First-principles data

We ran HSE06 hybrid DFT on ordered Ga$_{1.5}$Al$_{0.5}$NSb (R3m, #160) and found that its average volume per atom is 19.0 A^3/atom.

When SnPbGe3Si3 (Pm) is calculated with HSE12s+SOC, the average volume per atom is 24.8 A^3/atom.

When SrTiO3 (Imma) is calculated with vdW-DF2, the average volume per atom is 12.7 A^3/atom. In the lab, SrTiO3 (Pm-3m) shows a volume of 11.91 Å³/atom (diffraction).

We ran r2SCAN meta-GGA on ordered Ga$_{0.875}$Al$_{0.125}$As$_{0.875}$P$_{0.125}$ (R3m, #160) and found that its average volume per atom is 22.4 A^3/atom.

We ran HISS on Sr$_2$RhAg intermetallic (P4/mmm, #123) and found that its average volume per atom is 26.8 A^3/atom.

When the magnesium tin oxide Mg$_2$SnO$_4$ (C2/m, #12) is calculated with PET-OMat-S+D3(BJ) (machine-learned potential), the average volume per atom is 12.8 A^3/atom.

We ran DFT-LDA on ZrCoZn intermetallic (Cmcm, #63) (+1.6% uniaxial strain parallel to [001]) and found that its average volume per atom is 14.5 A^3/atom.

When VNbCSn (P$\bar{6}$m2, #187) is calculated with r2SCAN meta-GGA, the average volume per atom is 14.6 A^3/atom.